With rev-vdW-DF2, we obtain for orthorhombic CCr₂MoN₂ in Amm2, #38 (at p = 4 GPa) a DOS at the Fermi level of 0.572 states/eV per atom.

Calculations on tetragonal CFe₄SnTi₂ in P4/mmm, #123 (at p = 2.5 GPa) with DFT-LDA yield a DOS at the Fermi level of 0.224 states/eV per atom.

Calculations on hexagonal AsIW in P6̄m2, #187 (at p = 4 GPa) with SCAN yield a DOS at the Fermi level of 0.714 states/eV per atom.

With PBE+D3(BJ)+U, we obtain for tetragonal CuNdO₂ in I4₁/amd, #141 a DOS at the Fermi level of 2.637 states/eV per atom, a spin polarization around the Fermi energy of 98.87 % and a max. atomic spin moment ms of 2.945 Bohr magnetons.

Calculations on orthorhombic HfTa in Cmmm, #65 (fixed TiTa cell) with LDA+SOC yield a DOS at the Fermi level of 1.532 states/eV per atom and a mean Fermi speed of 4.778 10⁵ m/s.

In the lab, Fe (Im-3m) shows an ordered moment of 2.2 μB (for Fe, neutron scattering). Calculations on bcc Fe with GGA-PBE yield a DOS at the Fermi level of 1.001 states/eV per atom, a mean Fermi speed of 3.969 10⁵ m/s, a spin polarization around the Fermi energy of 49.97 % and a max. atomic spin moment ms of 2.226 Bohr magnetons.

With GGA-PBEsol, we obtain for PbSn9 in C2 a DOS at the Fermi level of 0.462 states/eV per atom.

Calculations on orthorhombic Al₃GaTi₄ in Pmmm, #47 (+1.5% (010) biaxial strain) with DFT-LDA yield a DOS at the Fermi level of 0.889 states/eV per atom.

Calculations on tetragonal CuGaSe₆Ti₂ in P4/mmm, #123 with PBEsol+U (remark: doubtful) yield a DOS at the Fermi level of 0.349 states/eV per atom.

Calculations on ZnGeN2 in P-6m2 with optB86b-vdW (remark: doubtful) yield a DOS at the Fermi level of 0.419 states/eV per atom.

Calculations on rhombohedral Al₂BiP in R3̄m, #166 (-2.4% (0001) biaxial strain) with GGA-PBE yield a DOS at the Fermi level of 0.392 states/eV per atom and a mean Fermi speed of 11.04 10⁵ m/s.

Calculations on Y2MnNiPb2 in P-4m2 with r2SCAN meta-GGA yield a DOS at the Fermi level of 0.256 states/eV per atom, a spin polarization around the Fermi energy of 2.31 % and a max. atomic spin moment ms of 3.970 Bohr magnetons.